Computed values

| crystal | symmetry | case | lab value | method | remark | atomic volume [A^3/atom] |
|---|---|---|---|---|---|---|
| Au3CuSn4 | P2/m | -1% uniaxial strain along [001] | - | DFT (r2SCAN) | - | 21.9 |
| ZrWTi₂O₈ | #47 | - | - | SevenNet-l3i5 (machine-learned potential) | - | 11.9 |
| Ga₄Al₂P₅As | #8 | - | - | PET-MAD-S 1.6 (machine-learned potential) | - | 20.8 |
| Te₂MoO₉ | #65 | - | - | DFT (PBE) | - | 15.0 |
| In2YAlN4 | P1 | - | - | DFT (PBEsol) | doubtful: it relaxed to a cell whose proportions differ from the given one's by over 8% | 14.6 |
| glaserite-type K₃NaSe₂O₈ | #164 | - | volume = 16.29 Å³/atom (diffraction) | DFT (r2SCAN) | - | 15.8 |
| CuAu-type InGaP₂ | - | biaxially strained by +3% in the (001) plane | - | DFT (PBE) | - | 24.2 |
| Sn₃SiO₈ | #148 | biaxially strained by +1.6% in the (0001) plane | - | MACE-MPA-0 (machine-learned potential) | - | 10.6 |
| Mo₂VReS₈ | #25 | biaxially strained by +2.4% in the (010) plane | - | PBE+D3(BJ) | - | 17.3 |
| CuBiF₄ | #166 | at 10 GPa | - | DFT (r2SCAN) | - | 12.6 |
| HfZr₂CrF₁₂ | #166 | biaxially strained by +3.6% in the (0001) plane | - | DFT (PBEsol) | - | 18.0 |
| Pb₂SSe | #25 | - | - | PET-OMat-S (machine-learned potential) | - | 28.8 |
| 4H-Ge | #194 | - | Ge (Fd-3m): volume = 22.63 Å³/atom (298 K, diffraction) | GFN1-xTB (tight binding) | - | 24.4 |
| Tb₂VFeO₆ | #14 | - | - | PBE+U | - | 11.7 |
| RhCu2 | I4/mmm | - | - | MACE-MPA-0 (machine-learned potential) | - | 12.9 |
| HfWTi₂O₈ | #47 | - | - | DFT (PBE) | - | 11.4 |